Relaxed structures from a DFT study of Cd on Ta's site in Ta3N5 (Cmcm)

They can include metastable forms and reference structures, such as a clean host or a free molecule. Learned potentials proposed many of the starting structures, and made any amorphous part.

A periodic cell (CdN50Ta29, charge +2, net moment 1 μB), relaxed in HSE06 with forces of up to 0.51 eV/Å left:
80
Lattice="0 -10.2616 0 0 0 10.2984 -9.6807 -5.1308 0" pbc="T T T"
Ta -7.737 -11.613 0.599
Ta -3.874 -11.63 0.599
Ta -9.61 -6.463 0.579
Ta -5.75 -6.481 0.602
N -7.694 -7.089 0.748
Ta -1.925 -6.515 0.685
N -1.898 -1.962 0.726
N -9.664 -12.23 0.75
N -5.808 -12.235 0.753
N -3.849 -7.115 0.782
N -9.671 -14.895 1.142
N -7.706 -9.756 1.202
N -3.864 -9.78 1.211
N -5.817 -4.651 1.207
N -1.976 -4.636 1.231
N -1.922 -7.563 2.546
N -9.649 -7.518 2.514
Ta -1.993 -3.083 2.517
N -3.866 -2.426 2.527
Ta -9.659 -13.421 2.585
N -7.743 -12.714 2.562
Ta -7.638 -8.254 2.556
Ta -3.829 -8.295 2.622
N -5.743 -7.591 2.59
Ta -5.828 -3.117 2.55
N -0.007 -9.87 3.836
N -7.691 -9.731 3.935
N -5.71 -4.657 3.911
N -1.907 -4.573 3.884
N -3.759 -9.795 3.968
Ta -9.653 -6.58 4.238
N -5.792 -12.244 4.31
N -0.008 -6.98 4.276
N -7.693 -7.052 4.354
Ta -1.889 -6.358 4.382
N -1.943 -2.021 4.378
Ta -7.739 -11.613 4.531
Ta -3.89 -11.648 4.512
N -3.778 -7.186 4.478
Ta -5.743 -6.477 4.516
Cd -9.576 -13.902 5.723
Ta -7.807 -8.841 5.743
Ta -5.772 -3.739 5.746
Ta -4.048 -8.926 5.843
Ta -1.92 -3.7 5.793
N -7.568 -13.253 5.919
N -5.848 -8.348 5.917
N -3.834 -3.154 5.908
N -0.003 -2.917 5.915
N -4.17 -10.811 6.344
N -1.885 -5.682 6.264
N -5.822 -5.621 6.337
N -7.86 -10.671 6.359
N -1.863 -9.85 6.558
N -1.063 -10.678 6.708
N -3.763 -7.804 7.571
Ta -3.912 -12.29 7.726
Ta -7.734 -12.221 7.689
N -7.715 -7.751 7.733
Ta -5.779 -7.092 7.731
N -1.959 -2.815 7.749
N -5.778 -12.979 7.761
N -0.036 -7.656 7.773
Ta -1.884 -6.929 7.85
Ta -0.008 -2.05 7.858
N -9.585 -5.578 8.999
N -7.66 -10.706 9.074
N -3.802 -10.741 9.065
N -5.744 -5.6 9.071
N -1.902 -5.56 9.128
N -7.739 -13.373 9.504
N -9.649 -8.277 9.51
N -5.735 -8.274 9.488
N -1.932 -8.242 9.559
N -3.876 -3.143 9.573
Ta -9.665 -13.947 9.651
Ta -7.656 -8.868 9.662
Ta -3.818 -8.901 9.704
Ta -5.818 -3.734 9.677
Ta -1.968 -3.685 9.723

A periodic cell (CdN50Ta29, charge +1), relaxed in HSE06 with forces of up to 0.11 eV/Å left:
80
Lattice="0 -10.2616 0 0 0 10.2984 -9.6807 -5.1308 0" pbc="T T T"
Ta 0.001 -1.618 0.526
Ta -7.698 -11.64 0.579
Ta -3.869 -11.617 0.629
Ta -5.81 -6.487 0.622
Ta -1.986 -6.507 0.582
N -5.803 -12.227 0.748
N -0.006 -7.199 0.679
N -3.886 -7.101 0.748
N -7.734 -7.094 0.788
N -1.953 -1.966 0.783
N -7.747 -9.8 1.204
N -3.892 -9.768 1.217
N -1.951 -4.668 1.202
N -5.807 -4.636 1.214
N -0.002 -10.037 1.92
N -5.809 -7.557 2.549
N -0.005 -2.599 2.544
N -7.726 -12.657 2.558
Ta -7.74 -8.289 2.564
Ta -3.919 -8.23 2.568
Ta -0.013 -7.996 2.581
N -1.964 -7.513 2.559
Ta -1.967 -3.157 2.564
Ta -5.791 -3.1 2.57
N -3.881 -2.427 2.551
N -0.01 -10.02 3.151
N -3.87 -9.761 3.92
N -5.81 -4.629 3.922
N -2.031 -4.647 3.948
N -7.652 -9.777 3.95
N -7.737 -7.087 4.334
N -3.907 -7.091 4.349
N -0.005 -6.989 4.306
N -1.952 -1.963 4.34
N -5.783 -12.218 4.351
Ta -7.715 -11.649 4.549
Ta -3.868 -11.607 4.525
Ta -5.818 -6.477 4.53
Ta -1.972 -6.519 4.546
Ta -0.002 -1.657 4.649
Ta -3.888 -8.864 5.747
Ta -5.797 -3.731 5.75
Ta -7.688 -8.918 5.758
Cd -0.003 -8.886 5.824
Ta -2 -3.783 5.752
N -7.628 -13.299 5.921
N -5.819 -8.244 5.916
N -2.06 -8.166 5.924
N -0.001 -3.232 5.866
N -3.865 -3.116 5.918
N -9.676 -5.771 6.273
N -7.699 -10.718 6.39
N -3.853 -10.723 6.354
N -5.835 -5.591 6.356
N -1.995 -5.585 6.388
Ta -7.644 -12.266 7.68
Ta -3.833 -12.229 7.723
N -7.782 -7.816 7.737
Ta -9.679 -7.053 7.703
Ta -5.845 -7.103 7.721
Ta -2.036 -7.132 7.681
N -1.903 -2.676 7.737
N -5.749 -12.924 7.755
N -3.939 -7.803 7.759
N -0.006 -7.68 7.845
N -7.669 -10.737 9.069
N -3.868 -10.729 9.083
N -5.807 -5.599 9.078
N -2.02 -5.605 9.07
N -0.002 -0.424 9.227
N -7.71 -13.421 9.526
Ta -0.012 -8.698 9.453
N -5.834 -8.264 9.544
N -1.98 -8.292 9.524
N -3.859 -3.136 9.544
N -0.002 -3.164 9.591
Ta -7.711 -8.915 9.663
Ta -3.908 -8.883 9.675
Ta -5.791 -3.755 9.674
Ta -1.99 -3.78 9.661

A periodic cell (CdN50Ta29, net moment 1 μB), relaxed in HSE06 with forces of up to 0.13 eV/Å left:
80
Lattice="0 -10.2616 0 0 0 10.2984 -9.6807 -5.1308 0" pbc="T T T"
Ta -7.697 -11.643 0.598
Ta -3.854 -11.614 0.637
Ta -9.674 -6.635 0.578
Ta -5.815 -6.486 0.632
Ta -1.973 -6.512 0.603
N 0 -7.219 0.698
N -5.793 -12.219 0.757
N -7.736 -7.107 0.789
N -3.885 -7.093 0.759
N -1.942 -1.978 0.784
N -7.756 -9.802 1.219
N -3.886 -9.763 1.228
N -1.933 -4.67 1.217
N -5.8 -4.632 1.223
N -9.676 -15.172 1.874
N -7.719 -12.643 2.57
Ta -7.749 -8.284 2.574
Ta -3.908 -8.226 2.58
Ta -0.007 -8.081 2.59
N -5.807 -7.552 2.561
N -1.959 -7.505 2.571
Ta -1.947 -3.151 2.571
Ta -5.792 -3.095 2.58
N 0 -2.598 2.555
N -3.872 -2.418 2.561
N -9.677 -15.155 3.212
N -3.87 -9.757 3.934
N -5.801 -4.623 3.933
N -7.671 -9.778 3.954
N -2 -4.646 3.95
N 0 -7.03 4.323
N -5.776 -12.212 4.362
N -7.737 -7.096 4.351
N -3.903 -7.08 4.361
N -1.939 -1.969 4.355
Ta -3.856 -11.608 4.537
Ta -5.818 -6.473 4.542
Ta -7.721 -11.651 4.554
Ta -9.676 -6.648 4.608
Ta -1.956 -6.518 4.553
Ta -1.963 -3.771 5.75
Cd -9.679 -13.999 5.824
Ta -7.714 -8.903 5.755
Ta -3.89 -8.855 5.759
Ta -5.784 -3.726 5.76
N -7.609 -13.292 5.939
N -9.677 -8.321 5.873
N -5.822 -8.24 5.926
N -2.066 -8.157 5.942
N -3.85 -3.112 5.927
N -9.671 -5.751 6.293
N -7.715 -10.709 6.396
N -3.845 -10.716 6.365
N -5.831 -5.587 6.368
N -1.965 -5.576 6.396
Ta -7.642 -12.251 7.694
Ta -3.824 -12.231 7.731
N -7.774 -7.816 7.743
Ta -9.672 -7.08 7.704
Ta -5.84 -7.105 7.732
Ta -2.024 -7.118 7.696
N -1.899 -2.676 7.743
N -5.742 -12.914 7.766
N -3.934 -7.791 7.775
N 0 -7.675 7.857
N -7.68 -10.727 9.087
N -3.859 -10.725 9.089
N -5.806 -5.593 9.088
N -1.996 -5.596 9.089
N -9.678 -5.535 9.227
N -7.7 -13.414 9.532
Ta -0.006 -8.695 9.475
N -1.978 -8.285 9.531
N -9.678 -8.258 9.595
N -5.833 -8.261 9.553
N -3.846 -3.131 9.553
Ta -7.732 -8.896 9.687
Ta -3.905 -8.879 9.685
Ta -1.956 -3.761 9.683
Ta -5.782 -3.747 9.684

A periodic cell (CdN50Ta29, charge -1), relaxed in HSE06 with forces of up to 0.58 eV/Å left:
80
Lattice="0 -10.2616 0 0 0 10.2984 -9.6807 -5.1308 0" pbc="T T T"
Ta -7.701 -11.643 0.604
Ta -3.845 -11.62 0.639
Ta -9.675 -6.538 0.608
Ta -5.827 -6.489 0.634
Ta -1.974 -6.509 0.609
N -0.004 -7.21 0.715
N -5.791 -12.219 0.76
N -7.744 -7.12 0.783
N -3.891 -7.09 0.761
N -1.938 -1.994 0.778
N -7.766 -9.805 1.223
N -3.888 -9.766 1.233
N -1.927 -4.672 1.223
N -5.803 -4.634 1.229
N -0.006 -10.024 1.758
N -7.724 -12.645 2.569
Ta -7.764 -8.282 2.577
Ta -3.908 -8.225 2.579
Ta -0.015 -8.132 2.588
N -5.814 -7.556 2.563
N -1.964 -7.516 2.571
Ta -5.803 -3.093 2.583
Ta -1.942 -3.147 2.575
N -0.006 -2.602 2.568
N -3.875 -2.416 2.565
N -9.678 -15.158 3.236
N -7.692 -9.785 3.949
N -3.873 -9.757 3.938
N -1.986 -4.653 3.946
N -5.802 -4.625 3.936
N -0.001 -7.05 4.318
N -5.777 -12.213 4.365
N -7.742 -7.108 4.357
N -3.906 -7.077 4.362
N -1.937 -1.98 4.362
Ta -3.847 -11.613 4.539
Ta -9.675 -6.511 4.496
Ta -5.827 -6.478 4.543
Ta -7.725 -11.655 4.553
Ta -1.956 -6.52 4.557
Ta -7.737 -8.891 5.749
Ta -1.932 -3.757 5.744
Ta -3.888 -8.854 5.761
Cd -0.001 -8.876 5.838
Ta -5.782 -3.722 5.765
N -7.608 -13.296 5.946
N -9.674 -8.346 5.912
N -5.818 -8.24 5.928
N -3.848 -3.109 5.927
N -2.066 -8.159 5.953
N -9.665 -5.777 6.263
N -7.701 -10.71 6.392
N -3.842 -10.715 6.371
N -5.83 -5.585 6.371
N -1.968 -5.577 6.392
Ta -7.65 -12.243 7.699
Ta -3.824 -12.239 7.73
N -7.755 -7.821 7.742
Ta -9.665 -7.118 7.684
Ta -5.828 -7.112 7.731
Ta -2.006 -7.111 7.705
N -1.907 -2.682 7.742
N -5.744 -12.92 7.77
N -3.923 -7.795 7.781
N -9.676 -12.803 7.881
N -7.688 -10.726 9.092
N -3.858 -10.724 9.09
N -5.802 -5.594 9.088
N -1.984 -5.595 9.094
N -9.678 -5.536 9.202
N -7.699 -13.417 9.54
Ta -0.003 -8.706 9.504
N -1.974 -8.287 9.539
N -9.677 -8.262 9.565
N -5.832 -8.263 9.555
N -3.844 -3.131 9.555
Ta -7.753 -8.883 9.691
Ta -3.906 -8.878 9.688
Ta -5.779 -3.748 9.688
Ta -1.934 -3.749 9.689

A periodic cell (CdN50Ta29, charge -3), relaxed in HSE06 with forces of up to 0.13 eV/Å left:
80
Lattice="0 -10.2616 0 0 0 10.2984 -9.6807 -5.1308 0" pbc="T T T"
Ta -7.745 -11.643 0.618
Ta -3.864 -11.637 0.625
Ta -9.678 -6.494 0.586
Ta -5.81 -6.507 0.627
Ta -1.927 -6.511 0.62
N -0.002 -7.088 0.738
N -5.803 -12.238 0.763
N -7.751 -7.099 0.764
N -3.88 -7.107 0.762
N -1.934 -1.969 0.764
N -0.001 -9.774 1.144
N -7.752 -9.796 1.232
N -3.903 -9.784 1.225
N -5.789 -4.653 1.223
N -1.94 -4.664 1.232
N -0.006 -2.504 2.546
N -7.728 -12.714 2.558
Ta -7.769 -8.266 2.58
Ta -0.016 -8.265 2.598
Ta -3.902 -8.244 2.569
N -5.825 -7.559 2.554
N -1.962 -7.59 2.561
Ta -5.81 -3.112 2.576
Ta -1.942 -3.133 2.581
N -3.864 -2.421 2.557
N -0.002 -9.85 3.717
N -7.68 -9.779 3.933
N -3.878 -9.771 3.933
N -5.798 -4.639 3.932
N -2.001 -4.649 3.93
N -0.002 -6.946 4.243
N -5.779 -12.228 4.348
N -3.905 -7.091 4.345
N -7.749 -7.104 4.362
N -1.935 -1.978 4.368
Ta -7.759 -11.666 4.546
Ta -3.855 -11.624 4.543
Ta -5.824 -6.49 4.547
Ta -1.926 -6.535 4.549
Ta -9.679 -6.436 4.478
Ta -7.746 -8.905 5.743
Ta -1.926 -3.776 5.74
Ta -3.873 -8.857 5.759
Ta -5.802 -3.725 5.763
N -7.632 -13.296 5.925
Cd 0 -8.965 5.916
N -9.676 -8.485 5.942
N -5.803 -8.244 5.914
N -2.046 -8.163 5.931
N -3.865 -3.114 5.916
N -9.666 -5.889 6.341
N -7.687 -10.726 6.378
N -3.846 -10.727 6.372
N -5.832 -5.596 6.372
N -1.982 -5.596 6.379
Ta -7.723 -12.259 7.714
Ta -3.848 -12.269 7.725
N -7.722 -7.875 7.746
Ta -9.668 -7.212 7.684
Ta -5.807 -7.14 7.729
Ta -1.927 -7.129 7.718
N -1.944 -2.736 7.745
N -5.761 -12.963 7.763
N -3.909 -7.833 7.771
N -9.674 -12.751 7.896
N -9.676 -5.627 9.046
N -7.675 -10.736 9.093
N -3.864 -10.736 9.08
N -5.803 -5.606 9.08
N -1.994 -5.606 9.095
N -7.719 -13.428 9.54
N -1.954 -8.301 9.539
Ta -0.002 -8.888 9.641
N -9.678 -8.331 9.586
N -5.818 -8.269 9.563
N -3.858 -3.137 9.562
Ta -7.751 -8.893 9.689
Ta -3.886 -8.883 9.677
Ta -5.8 -3.754 9.68
Ta -1.937 -3.763 9.688

A periodic cell (CdN50Ta29, charge -2, net moment 1 μB), relaxed in HSE06 with forces of up to 0.15 eV/Å left:
80
Lattice="0 -10.2616 0 0 0 10.2984 -9.6807 -5.1308 0" pbc="T T T"
Ta -7.72 -11.636 0.608
Ta -3.854 -11.631 0.623
Ta -9.676 -6.497 0.604
Ta -5.817 -6.5 0.623
Ta -1.95 -6.505 0.609
N -0.001 -7.087 0.737
N -5.792 -12.236 0.757
N -7.752 -7.101 0.766
N -3.888 -7.105 0.757
N -1.929 -1.971 0.767
N -7.744 -9.793 1.221
N -3.892 -9.78 1.224
N -0.001 -9.777 1.208
N -1.944 -4.661 1.221
N -5.796 -4.649 1.223
Ta -0.013 -8.182 2.548
N -0.002 -2.508 2.542
N -7.72 -12.685 2.551
Ta -7.76 -8.272 2.574
Ta -3.9 -8.243 2.567
N -5.821 -7.567 2.555
N -1.963 -7.558 2.55
Ta -5.805 -3.111 2.572
Ta -1.944 -3.138 2.575
N -3.863 -2.432 2.557
N -9.676 -15.002 3.656
N -7.712 -9.792 3.935
N -3.872 -9.773 3.931
N -1.965 -4.661 3.933
N -5.802 -4.641 3.931
N -3.902 -7.091 4.348
N -0.001 -7.046 4.273
N -5.78 -12.225 4.351
N -7.746 -7.118 4.361
N -1.934 -1.989 4.364
Ta -3.851 -11.624 4.543
Ta -9.677 -6.496 4.513
Ta -5.825 -6.491 4.546
Ta -7.739 -11.672 4.553
Ta -1.942 -6.54 4.555
Ta -7.744 -8.912 5.744
Ta -1.927 -3.78 5.741
Ta -3.881 -8.868 5.759
Ta -5.794 -3.735 5.763
N -7.619 -13.304 5.934
Cd 0 -8.927 5.873
N -9.675 -8.428 5.932
N -5.811 -8.252 5.917
N -2.06 -8.17 5.938
N -3.858 -3.122 5.918
N -9.676 -5.844 6.3
N -7.712 -10.734 6.38
N -3.851 -10.734 6.37
N -5.826 -5.602 6.369
N -1.96 -5.602 6.378
Ta -7.719 -12.274 7.715
Ta -3.847 -12.269 7.724
N -7.737 -7.86 7.744
Ta -9.671 -7.188 7.713
Ta -5.811 -7.139 7.727
Ta -1.936 -7.142 7.719
N -1.934 -2.723 7.743
N -5.762 -12.958 7.767
N -3.912 -7.829 7.774
N -9.677 -12.807 7.895
N -7.688 -10.734 9.085
N -3.86 -10.738 9.081
N -9.674 -5.613 9.058
N -5.809 -5.608 9.08
N -1.984 -5.603 9.085
N -7.72 -13.423 9.549
N -1.954 -8.295 9.548
Ta -0.003 -8.872 9.65
N -9.679 -8.298 9.562
N -5.821 -8.272 9.56
N -3.857 -3.141 9.559
Ta -7.743 -8.891 9.68
Ta -3.889 -8.885 9.676
Ta -5.798 -3.756 9.678
Ta -1.944 -3.759 9.679

A periodic cell (CdN50Ta29, charge +3), relaxed in DD-RSH-CAM with forces of up to 0.24 eV/Å left:
80
Lattice="0 -10.2616 0 0 0 10.2984 -9.6807 -5.1308 0" pbc="T T T"
Ta -7.737 -11.63 0.601
Ta -3.874 -11.636 0.603
Ta -9.602 -6.477 0.606
Ta -5.743 -6.475 0.607
N -5.809 -12.244 0.747
N -7.683 -7.099 0.747
Ta -1.928 -6.517 0.679
N -1.895 -1.97 0.719
N -9.668 -12.253 0.753
N -3.843 -7.118 0.779
N -9.659 -14.908 1.151
N -7.677 -9.775 1.203
N -3.849 -9.787 1.21
N -5.82 -4.648 1.206
N -1.994 -4.639 1.226
Ta -7.617 -8.264 2.541
N -1.92 -7.556 2.546
N -9.649 -7.55 2.488
Ta -2.005 -3.094 2.51
N -3.866 -2.425 2.526
Ta -9.667 -13.42 2.589
N -7.75 -12.718 2.569
Ta -3.821 -8.293 2.613
N -5.733 -7.591 2.582
Ta -5.83 -3.114 2.552
N -0.047 -9.879 3.87
N -7.698 -9.733 3.934
N -5.7 -4.645 3.909
N -1.89 -4.559 3.891
N -3.771 -9.789 3.958
Ta -9.649 -6.604 4.189
N -5.786 -12.229 4.309
N -7.691 -7.051 4.321
N -0.014 -7.001 4.287
Ta -1.887 -6.344 4.381
N -1.943 -2.008 4.375
Ta -7.741 -11.614 4.529
Ta -3.889 -11.641 4.509
N -3.777 -7.183 4.48
Ta -5.756 -6.462 4.504
Cd -9.534 -13.911 5.723
Ta -7.824 -8.845 5.73
Ta -5.758 -3.736 5.749
Ta -4.113 -8.894 5.806
Ta -1.914 -3.67 5.797
N -7.544 -13.235 5.913
N -5.885 -8.331 5.901
N -9.672 -7.977 5.915
N -3.826 -3.145 5.917
N -1.878 -5.66 6.262
N -5.822 -5.618 6.328
N -4.118 -10.789 6.358
N -7.901 -10.664 6.361
N -1.957 -9.882 6.573
N -1.189 -10.62 6.819
N -3.753 -7.799 7.529
Ta -3.918 -12.289 7.74
Ta -7.741 -12.22 7.684
N -7.692 -7.761 7.747
N -0.048 -7.69 7.738
Ta -5.767 -7.079 7.738
N -1.94 -2.757 7.748
N -5.782 -12.968 7.763
Ta -1.881 -6.914 7.839
Ta -9.629 -7.236 7.925
N -9.589 -5.601 8.998
N -7.653 -10.718 9.074
N -3.793 -10.742 9.069
N -5.74 -5.6 9.069
N -1.887 -5.555 9.126
N -7.751 -13.38 9.492
N -9.631 -8.316 9.533
N -5.715 -8.273 9.483
N -1.928 -8.246 9.542
N -3.878 -3.152 9.566
Ta -9.668 -13.956 9.662
Ta -7.622 -8.89 9.672
Ta -3.81 -8.905 9.716
Ta -5.827 -3.731 9.673
Ta -1.979 -3.69 9.726

A periodic cell (CdN50Ta29, charge +2, net moment 1 μB), relaxed in DD-RSH-CAM with forces of up to 0.39 eV/Å left:
80
Lattice="0 -10.2616 0 0 0 10.2984 -9.6807 -5.1308 0" pbc="T T T"
Ta -7.737 -11.614 0.599
Ta -3.874 -11.631 0.602
Ta -9.609 -6.464 0.582
Ta -5.749 -6.48 0.603
N -7.694 -7.09 0.748
Ta -1.925 -6.516 0.687
N -1.898 -1.965 0.727
N -9.664 -12.23 0.75
N -5.808 -12.236 0.754
N -3.849 -7.117 0.783
N -9.671 -14.895 1.139
N -7.702 -9.758 1.202
N -3.861 -9.781 1.21
N -5.814 -4.651 1.207
N -1.978 -4.638 1.23
N -1.922 -7.565 2.548
N -9.649 -7.519 2.512
Ta -1.997 -3.087 2.515
N -3.867 -2.428 2.526
Ta -9.659 -13.424 2.586
N -7.744 -12.716 2.562
Ta -7.635 -8.258 2.555
Ta -3.83 -8.295 2.624
N -5.744 -7.593 2.588
Ta -5.83 -3.118 2.55
N -0.001 -9.874 3.828
N -7.692 -9.733 3.935
N -5.714 -4.657 3.911
N -1.906 -4.574 3.883
N -3.764 -9.794 3.967
Ta -9.653 -6.584 4.234
N -5.792 -12.243 4.307
N -0.008 -6.984 4.278
N -7.693 -7.055 4.351
Ta -1.889 -6.356 4.383
N -1.944 -2.022 4.376
Ta -7.741 -11.614 4.531
Ta -3.89 -11.646 4.511
N -3.781 -7.183 4.474
Ta -5.745 -6.475 4.514
Cd -9.569 -13.917 5.729
Ta -7.81 -8.841 5.743
Ta -5.77 -3.737 5.747
Ta -4.056 -8.922 5.844
Ta -1.92 -3.699 5.794
N -7.562 -13.245 5.922
N -5.852 -8.346 5.917
N -3.833 -3.151 5.909
N -0.004 -2.916 5.916
N -4.166 -10.808 6.344
N -1.886 -5.68 6.264
N -5.823 -5.619 6.336
N -7.861 -10.668 6.36
N -1.859 -9.861 6.566
N -1.062 -10.68 6.711
N -3.762 -7.804 7.565
Ta -3.913 -12.286 7.728
Ta -7.734 -12.216 7.69
N -7.713 -7.75 7.734
Ta -5.78 -7.088 7.731
N -1.96 -2.816 7.749
N -5.775 -12.976 7.764
N -0.034 -7.648 7.776
Ta -1.883 -6.926 7.85
Ta -0.007 -2.049 7.861
N -9.587 -5.578 9
N -7.66 -10.704 9.075
N -3.806 -10.741 9.066
N -5.746 -5.599 9.071
N -1.905 -5.559 9.129
N -7.739 -13.372 9.503
N -9.649 -8.276 9.508
N -5.733 -8.272 9.485
Ta -9.665 -13.948 9.649
N -1.932 -8.243 9.556
N -3.876 -3.142 9.574
Ta -7.654 -8.867 9.661
Ta -3.817 -8.901 9.705
Ta -5.818 -3.733 9.675
Ta -1.97 -3.684 9.721

A periodic cell (CdN50Ta29, charge +1), relaxed in DD-RSH-CAM with forces of up to 0.13 eV/Å left:
80
Lattice="0 -10.2616 0 0 0 10.2984 -9.6807 -5.1308 0" pbc="T T T"
Ta -9.679 -6.75 0.527
Ta -7.697 -11.64 0.579
Ta -3.868 -11.617 0.632
Ta -5.81 -6.487 0.624
Ta -1.986 -6.508 0.582
N -5.803 -12.227 0.748
N -0.006 -7.206 0.677
N -3.885 -7.102 0.749
N -7.734 -7.093 0.791
N -1.953 -1.966 0.786
N -7.749 -9.801 1.204
N -3.893 -9.768 1.216
N -1.951 -4.669 1.202
N -5.806 -4.636 1.213
N -0.003 -10.039 1.93
N -5.809 -7.561 2.547
N -0.006 -2.602 2.544
N -3.882 -2.43 2.549
N -7.727 -12.658 2.558
Ta -7.741 -8.292 2.563
Ta -3.921 -8.232 2.567
Ta -0.013 -8.001 2.58
N -1.963 -7.513 2.559
Ta -1.968 -3.16 2.563
Ta -5.791 -3.102 2.569
N -0.01 -10.021 3.154
N -3.871 -9.762 3.92
N -5.809 -4.63 3.922
N -2.031 -4.65 3.949
N -7.651 -9.779 3.952
N -5.781 -12.218 4.347
N -7.737 -7.088 4.331
N -3.909 -7.091 4.345
N -0.005 -6.997 4.312
N -1.953 -1.964 4.337
Ta -7.714 -11.651 4.547
Ta -3.867 -11.608 4.524
Ta -5.82 -6.478 4.529
Ta -1.973 -6.522 4.544
Ta -0.002 -1.662 4.65
Ta -3.892 -8.864 5.746
Ta -5.792 -3.731 5.75
Ta -7.688 -8.921 5.759
Cd -0.002 -8.88 5.821
Ta -2 -3.786 5.752
N -7.618 -13.295 5.922
N -5.821 -8.242 5.918
N -2.069 -8.162 5.926
N -0.001 -3.232 5.866
N -3.863 -3.115 5.92
N -9.675 -5.771 6.27
N -7.7 -10.717 6.391
N -3.854 -10.722 6.353
N -5.835 -5.59 6.354
N -1.994 -5.584 6.389
Ta -7.639 -12.264 7.68
Ta -3.83 -12.224 7.724
N -7.784 -7.814 7.738
Ta -5.846 -7.099 7.722
Ta -2.04 -7.13 7.68
Ta -9.678 -7.048 7.703
N -1.9 -2.674 7.739
N -5.745 -12.919 7.757
N -3.942 -7.799 7.762
N -0.006 -7.681 7.838
N -7.667 -10.737 9.069
N -3.865 -10.728 9.083
N -5.808 -5.597 9.079
N -2.022 -5.605 9.07
N -0.002 -0.422 9.229
Ta -0.012 -8.694 9.447
N -7.709 -13.42 9.522
N -5.836 -8.262 9.544
N -1.981 -8.29 9.52
N -3.858 -3.135 9.544
N -0.002 -3.162 9.594
Ta -7.711 -8.916 9.662
Ta -3.909 -8.882 9.673
Ta -5.79 -3.753 9.672
Ta -1.99 -3.78 9.66

A periodic cell (CdN50Ta29, net moment 1 μB), relaxed in DD-RSH-CAM with forces of up to 0.15 eV/Å left:
80
Lattice="0 -10.2616 0 0 0 10.2984 -9.6807 -5.1308 0" pbc="T T T"
Ta -7.696 -11.644 0.598
Ta -3.853 -11.614 0.639
Ta -9.674 -6.632 0.58
Ta -5.815 -6.487 0.633
Ta -1.974 -6.513 0.603
N 0 -7.226 0.696
N -5.792 -12.22 0.757
N -7.736 -7.106 0.792
N -3.885 -7.094 0.759
N -1.941 -1.977 0.787
N -7.757 -9.804 1.219
N -3.887 -9.763 1.228
N -1.933 -4.672 1.217
N -5.799 -4.632 1.222
N -9.676 -15.176 1.887
N -7.72 -12.645 2.569
Ta -7.751 -8.287 2.573
Ta -3.909 -8.229 2.58
Ta -0.008 -8.086 2.588
N -5.807 -7.555 2.558
N -1.959 -7.506 2.571
Ta -1.947 -3.154 2.57
Ta -5.792 -3.097 2.579
N 0 -2.604 2.555
N -3.872 -2.421 2.559
N -9.677 -15.156 3.221
N -3.87 -9.758 3.934
N -5.8 -4.624 3.932
N -7.669 -9.78 3.955
N -2.001 -4.648 3.951
N -7.737 -7.098 4.348
N 0 -7.034 4.325
N -5.774 -12.212 4.359
N -3.905 -7.08 4.356
N -1.939 -1.971 4.353
Ta -3.855 -11.609 4.536
Ta -5.819 -6.474 4.54
Ta -7.72 -11.653 4.552
Ta -9.676 -6.653 4.61
Ta -1.957 -6.52 4.551
Ta -1.962 -3.773 5.75
Cd -9.678 -13.993 5.822
Ta -7.714 -8.906 5.756
Ta -3.894 -8.856 5.758
Ta -5.779 -3.726 5.759
N -7.6 -13.287 5.941
N -9.677 -8.321 5.874
N -5.823 -8.238 5.928
N -2.075 -8.153 5.944
N -3.848 -3.11 5.929
N -9.671 -5.752 6.292
N -7.717 -10.708 6.397
N -3.846 -10.716 6.364
N -5.832 -5.586 6.367
N -1.964 -5.576 6.397
Ta -7.637 -12.249 7.694
Ta -3.821 -12.227 7.732
N -7.776 -7.814 7.744
Ta -9.672 -7.076 7.704
Ta -5.842 -7.101 7.733
Ta -2.029 -7.115 7.695
N -1.896 -2.674 7.744
N -5.738 -12.91 7.768
N -3.938 -7.787 7.777
N 0 -7.674 7.85
N -7.678 -10.726 9.087
N -3.857 -10.723 9.089
N -5.806 -5.592 9.088
N -1.996 -5.594 9.089
N -9.677 -5.532 9.231
N -7.698 -13.413 9.527
Ta -0.007 -8.69 9.467
N -1.98 -8.284 9.527
N -9.677 -8.255 9.6
N -5.835 -8.259 9.553
N -3.845 -3.129 9.553
Ta -7.733 -8.896 9.686
Ta -3.907 -8.878 9.684
Ta -1.956 -3.761 9.682
Ta -5.781 -3.746 9.682
